Compound; Space group; Case; Method; Remark; Result; experiment
GaSi₂; P-3m1; on the lattice of GaAl2; PW91; -; calculated bandgap 0.00 eV; -
TiNbC2; P4/mmm; -; GGA-PBEsol; -; formation energy -0.81 eV/atom; -
CoNi₄Si₁₀; R-3m; -; GGA-PBE; -; density of states N(E) averaged over approximately E_F ± 0.4 eV 0.225 states/eV per atom; -
V4GaO8; F-43m; -; r²SCAN; -; "theoretical density 5.096 g cm⁻³; mean nearest-neighbour (NN) spacing 1.889 Å; unit-cell parameter a 8.058 Å; average O-site bond length (first coordination sphere) 1.971 Å"; -
wurtzite ZnO; P63mc; -; r²SCAN+D3(BJ); -; mean atomic volume 11.7 Å3/atom; volume 11.90 Å³/atom (293 K, diffraction)
PbCo₂CO; Fmmm; -; PET-OMat-S (machine-learned potential); doubtful: it relaxed to a cell whose proportions differ from the given one's by over 8%; lowest optical phonon frequency at Γ (imaginary shown as negative) -79.23 1/cm; -
NbSe₂F; Amm2; -; GGA-PBE; -; mean atomic volume 27.5 Å3/atom; -
manganese selenophosphate; R-3; +1.5% shear strain between [11-20] and [1-100]; DFT-LDA; -; magnetic moment per atom 0.00 μB/atom; -
TiVMnFe; P4mm; at 5 GPa; LAK; doubtful: the average over energy may be far from the value at the Fermi level itself, and can even change the other way; density of states N(E) averaged over approximately E_F ± 0.2 eV 0.201 states/eV per atom; -
YAlN2; P3m1; -; PET-OMat-S (machine-learned potential); -; mean atomic volume 14.5 Å3/atom; -
HfVO₄; P-4m2; -; HSE; -; maximum spin magnetic moment on a single atom 0.835 Bohr magnetons; -
cobalt monoboride; Pnma; +2% uniaxial strain along [100], other dimensions held; DFT-LDA; doubtful; density of states N(E) averaged over approximately E_F ± 0.2 eV 0.219 states/eV per atom; -
TaVC₂; P4/mmm; on the lattice of TaNbC2; PW91; -; "density of states N(E) averaged over approximately E_F ± 0.2 eV 0.589 states/eV per atom; mean carrier speed at the Fermi energy 4.605 10⁵ m/s"; -
PdNi₃Ge₄; Pm; -; SevenNet-0 (machine-learned potential); -; mean atomic volume 14.4 Å3/atom; -
Ba₂CaNb₃O₉; Cmmm; +1% uniaxial strain along [100]; PET-OMAD-S (machine-learned potential); -; "strain energy 0.732 meV atom⁻¹; σ (uniaxial, tension positive) 1.824 GPa"; -
NbMoO₅; Amm2; -; DFT-LDA; -; "density of states N(E) averaged over approximately E_F ± 0.2 eV 0.410 states/eV per atom; maximum spin magnetic moment on a single atom 0.001 Bohr magnetons"; -